{"formula": "CrIr2V3O12", "sg": "Imm2", "xc": "r²SCAN+U", "E_form [eV/atom]": -1.9}
{"formula": "RbVTeO6", "sg": "Ima2", "xc": "r²SCAN+U", "V/N [A^3/atom]": 14}
{"formula": "cinnabar-type mercury(II) selenide", "sg": "P3121", "xc": "r²SCAN+rVV10", "E_form [eV/atom]": -0.3, "measured": "HgSe (α, F-43m): formation enthalpy = -57 kJ/mol, or -0.295 eV/atom (298.15 K, evaluated from vapour pressure, emf and solubility data)"}
{"formula": "Ca7Pb6La2Ge6Si3O34", "sg": "P-6", "xc": "r²SCAN, harmonic", "frequency of the lowest-lying optic mode at the Brillouin-zone centre (r²SCAN, imaginary taken as negative) [cm-1]": 38, "highest Γ-point phonon frequency without LO-TO splitting (r2SCAN) [cm-1]": 1062, "min. cell-doubling phonon freq. (r2SCAN, imaginary as negative) [cm-1]": 31, "largest imaginary phonon frequency (r2SCAN, given as negative, 0 if none) [cm-1]": 0, "ω_max (r2SCAN) [cm-1]": 1062, "avg. phonon freq. (DFT, r2SCAN) [cm-1]": 354}
{"formula": "Sc4RuGa3", "sg": "P4/mmm", "xc": "phonons alone in r²SCAN, at 300 K", "electron λ_mfp (300 K, r2SCAN) [nm]": 12.1}
{"formula": "Tm2ZnO2Cl4", "sg": "P-3m1", "xc": "r²SCAN+D4", "V/N [A^3/atom]": 20}
{"formula": "YBi2O4Cl", "sg": "P4/mmm", "xc": "DD-r²SCANH with spin-orbit coupling", "calculated bandgap energy [eV]": 2.8, "measured": "band gap = 2.5 eV (powder, diffuse reflectance)"}
{"formula": "GeSb3O6", "sg": "P21", "case": "(012) surface", "xc": "r²SCAN+rVV10", "surface energy [J m⁻²]": 0.3}